Computed values

formula & space group & system & method & remark & result & experiment \\
\hline
AsPO2F6 & P-1 & under 8 GPa & r²SCAN+D3(BJ) & - & a 5.013 Å; b 6.385 Å; c lattice constant 6.660 Å; density 4.044 g/cm^3; average nearest-neighbour interatomic distance 1.602 Å; d_min(F–first shell) 1.500 Å & - \\
Ga4CN2O & I-42m & lattice fixed to that of Al4CN2O & r²SCAN+D4 & - & static dielectric constant 10 & - \\
Cu3Au-type Mn3Ge & - & biaxial ε_∥ = -2%, (001) plane & PBEsol & - & average DOS within approximately ±0.2 eV of the Fermi level 1.067 states/eV per atom; Fermi-surface average of v_F 1.963 10⁵ m/s; spin polarization ratio near the Fermi energy 58.92 %; max. atomic spin moment m_s 1.696 Bohr magnetons; strain energy 4.937 meV atom⁻¹; ⟨σ_∥⟩ (tension positive) -3.953 GPa & unstrained Mn3Ge (Pm-3m): ordered moment 0.87 μB (powder, for Mn, saturation magnetisation per Mn) \\
LaIrH6 & R-3m & biaxial ε_∥ = -2.4%, (11-20) plane & vdW-DF3-opt1 & - & computed band gap 2.2 eV & - \\
Li4SSe & R-3m & - & PBEsol & without LO-TO splitting & ω_max(Γ) 408 cm⁻¹ & - \\
MgPb2SnSe4 & C2/m & under 3 GPa & HSE06 & - & volume per atom 25 A^3/atom & - \\
Na2HgBr4 & Cmmm & - & BEEF-vdW & - & heat of formation -1.2 eV per atom & - \\
diphosphorus trisulfide (P2S3) & P-1 & - & M06-SX & - & computed band gap 3.0 eV & - \\